Relaxed structures from a DFT study of GaSb (F-43m) with S on 6.25% of the Sb sites (1.1×10²¹ cm⁻³); periodic array of neutral dopants, at the undoped r2SCAN+rVV10 lattice

They can include metastable forms, forms that only their symmetry keeps from distorting, and reference structures, such as a clean host or a free molecule. Many lattices were held, and may come from another functional.

A doped cell (Ga16Sb15S), relaxed in r2SCAN on the undoped crystal's lattice:
{"group": "I-43m", "cell": {"a": 12.209}, "sites": [["Ga", "8c", 0.1191, 0.1191, 0.8809], ["Ga", "24g", 0.1241, 0.3736, 0.6264], ["S", "2a", 0, 0, 0], ["Sb", "6b", 0, 0, 0.5], ["Sb", "24g", 0.0016, 0.2476, 0.2476]]}
